First-principles data

WTi<sub>3</sub>Si<sub>4</sub> (Pmm2, no. 25), -1% axial strain in the [001] direction by DFT-PBEsol (remark: doubtful: the average over energy may be far from the value at the Fermi level itself, and can even change the other way) => near-Fermi-level density of states (DOS, window half-width ≈ 0.2 eV) 0.490 states/eV per atom
GaAl<sub>2</sub>F<sub>9</sub> (P4/mmm, no. 123) by DFT-PBEsol => bulk elastic modulus 133 GPa
Sn<sub>2</sub>HfGeSi<sub>2</sub>N<sub>8</sub> (Cm, no. 8), +0.8% axial strain in the [001] direction by DFT-PBEsol => lattice constant a 10.32 Å, lattice parameter b 6.074 Å, c-axis length 6.052 Å, density ρ 7.017 g cm⁻³, average nearest-neighbor distance ⟨d<sub>NN</sub>⟩ 1.905 Å, shortest bond length from Hf to its first coordination sphere 2.086 Å
cinnabar-type HgO by PBE+D3(BJ) => lattice constant a 3.649 Å, c-axis length 8.813 Å, density ρ 10.62 g cm⁻³, average nearest-neighbor distance ⟨d<sub>NN</sub>⟩ 2.071 Å, shortest bond length from O to its first coordination sphere 2.071 Å, maximum first-shell bond length around oxygen 2.071 Å [experiment: a = 3.577, c = 8.681 Å (diffraction), density = 11.14 g/cm³ (trigonal)]
CsW<sub>2</sub>O<sub>6</sub> (Fd-3m, no. 227), +1% (001) biaxial strain by SevenNet-0 (machine-learned potential) => strain energy E<sub>s</sub> 1.880 meV atom⁻¹, mean in-plane stress σ<sub>∥</sub> (positive = tensile) 1.846 GPa
1T-TiSe2 (P-3m1), at 1.5 GPa by r²SCAN+D3(BJ) => near-Fermi-level density of states (DOS, window half-width ≈ 0.2 eV) 0.242 states/eV per atom, average Fermi velocity 3.455 10⁵ m/s
ordered CdS<sub>0.6</sub>Se<sub>0.4</sub> (R3m, no. 160) by DFT-PBEsol => harmonic average of the effective mass of holes over crystal directions 0.231 mₑ
Ni<sub>2</sub>OSI<sub>2</sub> (Pmm2, no. 25), sheared by +3.6% between the [010] and [001] axes by rev-vdW-DF2 => average nearest-neighbor distance ⟨d<sub>NN</sub>⟩ 2.349 Å, shortest bond length from S to its first coordination sphere 2.243 Å, maximum first-shell bond length around sulfur 2.352 Å
In<sub>2</sub>Al<sub>4</sub>NP<sub>5</sub> (Cm, no. 8) by PET-OMat-S (machine-learned potential) => volume 20.6 Å³ per atom
Ba<sub>2</sub>SrTi<sub>3</sub>O<sub>9</sub> (Cmmm, no. 65), -0.5% (001) biaxial strain by MACE-MPA-0 (machine-learned potential) => strain energy E<sub>s</sub> 0.653 meV atom⁻¹, mean in-plane stress σ<sub>∥</sub> (positive = tensile) -1.648 GPa
VPdGe (P4/nmm, no. 129) by PET-OMAD-S (machine-learned potential) => C<sub>11</sub> 197.2 GPa, C<sub>12</sub> 187.7 GPa, C<sub>13</sub> 107.3 GPa, C<sub>33</sub> 317.8 GPa, C<sub>44</sub> -37.15 GPa
Al<sub>5</sub>PAs<sub>3</sub>Sb (Cm, no. 8) by LAK (remark: doubtful) => m<sub>e</sub>* 0.36 mₑ
Sr<sub>2</sub>TaSnO<sub>6</sub> (P4/mmm, no. 123) by MACE-MPA-0 (machine-learned potential) => bulk elastic modulus 93 GPa
tetragonal PbTiO<sub>3</sub> by DFT-PBEsol => lattice constant a 3.875 Å, density ρ 7.995 g cm⁻³, average nearest-neighbor distance ⟨d<sub>NN</sub>⟩ 1.999 Å, shortest bond length from Pb to its first coordination sphere 2.508 Å, maximum first-shell bond length around lead 2.782 Å [experiment: a = 3.896, c = 4.136 Å (tetragonal perovskite type), density = 7.9 g/cm³ (single crystal)]
SrCaVMnO<sub>6</sub> (Pmmm, no. 47) by DFT-PBEsol (remark: doubtful) => density ρ 5.118 g cm⁻³, average nearest-neighbor distance ⟨d<sub>NN</sub>⟩ 2.034 Å, lattice constant a 3.804 Å, lattice parameter b 5.292 Å, c-axis length 5.312 Å, average of the 6 shortest interatomic distances from the V site 1.882 Å
CuPt-ordered GaAs<sub>0.5</sub>Sb<sub>0.5</sub> (R3m, no. 160) by DFT-PBEsol => volume 25.6 Å³ per atom
RbW<sub>2</sub>O<sub>6</sub> (Fd-3m, no. 227), +1.6% (001) biaxial strain, out-of-plane dimension fixed by PET-OMAD-S (machine-learned potential) => strain energy E<sub>s</sub> 7.090 meV atom⁻¹, mean in-plane stress σ<sub>∥</sub> (positive = tensile) 4.490 GPa
TiMoSi<sub>4</sub> (F222, no. 22), +2% axial strain in the [100] direction by DFT-PBEsol => calculated bandgap 0.00 eV
PbO, 2D form, +1% in-plane biaxial strain by DFT (LDA) (remark: without LO-TO splitting) => highest phonon wavenumber at q = 0 (without LO–TO splitting) 488 cm^-1
Ni<sub>2</sub>InSb (Pmma, no. 51), -2% axial strain in the [001] direction by DFT-PBE => lattice constant a 5.150 Å, lattice parameter b 4.028 Å, c-axis length 6.749 Å, density ρ 8.395 g cm⁻³, average nearest-neighbor distance ⟨d<sub>NN</sub>⟩ 2.590 Å, shortest bond length from Ni to its first coordination sphere 2.575 Å
CoMnSb (I-4m2, no. 119) by SCAN (remark: not the ground state) => total magnetic moment per atom 0.00 μ_B/atom [experiment: CoMnSb (Fm-3m): saturation moment per atom = 1.333 μB (magnetization)]
ordered Sn<sub>0.25</sub>Si<sub>0.75</sub>O<sub>2</sub> (C2/m, no. 12), -2% axial strain in the [010] direction by HSE06@PBE => calculated bandgap 5.60 eV
AuSbTeSe (R3m, no. 160) by DFT-PBEsol => volume 24.3 Å³ per atom
AgLuO2 (I41/amd) by DFT-r2SCAN => calculated bandgap 0.31 eV